First-principles data

r2SCAN predicts that the (1 1 1) surface of tricalcium tungstate (Ca₃WO₆) [No. 14] has a surface energy γ of 1.20 J/m². r2SCAN predicts that the (1 0 2) surface of CdSnGeAsP [No. 1] (remark: may be polar) has a surface energy γ of 0.72 J/m². r2SCAN+rVV10 predicts that Ba3Sb2S7 [C2/c] has a magnetic moment per atom of 0.00 μB/atom. HSE06 gives Lu₃Au₃Bi₄ [No. 220] (remark: with spin-orbit coupling) a decomposition energy (negative if stable) of 57 meV atom⁻¹. r2SCAN predicts that burnt lime (CaO) has an average sound velocity v_m of 5.45 km s⁻¹, a fastest elastic wave speed in any crystal direction of 8.29 km s⁻¹, a minimum acoustic velocity v_min over all propagation directions of 4.85 km s⁻¹, a polycrystalline acoustic impedance of 27.7 MRayl and a minimum lattice thermal conductivity at room temperature (Cahill model) of 1.33 W/mK. PBEsol predicts that Ba₃Au₂Sn₃ [No. 63] has a mass density of 8.00 g/cm^3, a decomposition energy (negative if stable) of 47 meV atom⁻¹ and a total density of states (TDOS) at E_F of 0.73 per eV per atom. r2SCAN, for the best-conducting or the mean polarisation predicts that Ba₇Bi₃O₂ [No. 139] (remark: above a zero of ε1 at 0.98 eV that is too damped to count) has a lowest plasmon energy for the electric field along the most conductive direction or averaged over directions of 7.60 eV. r2SCAN predicts that alpha-praseodymium has a mass density of 6.40 g/cm^3, a decomposition energy (negative if stable) of 0 meV atom⁻¹ and a total density of states (TDOS) at E_F of 1.26 per eV per atom. In the lab, Pr (P63/mmc) shows a density of 6.773 g/cm³ (hexagonal). r2SCAN predicts that GeNb₃S₆ [No. 193] has a volume of 19.8 Å3/atom. As measured, it has a volume of 19.47 Å³/atom (diffraction). r2SCAN+U gives NbVO4 [C2/m] (remark: without LO-TO splitting) an ω_max(Γ) of 856 cm-1. r2SCAN predicts that Rb2AlH2F3 [Cmmm] has a magnetic moment per atom of 0.00 μB/atom. r2SCAN gives fluorite calcium difluoride a G-modulus of 44 GPa and an elastic modulus of 114 GPa. In the lab, CaF2 (Fm-3m) shows a shear modulus of 42.4 GPa (fluorite, 298 K) and a Young's modulus of 108 GPa (cubic, 293 K, polycrystal average from single-crystal data).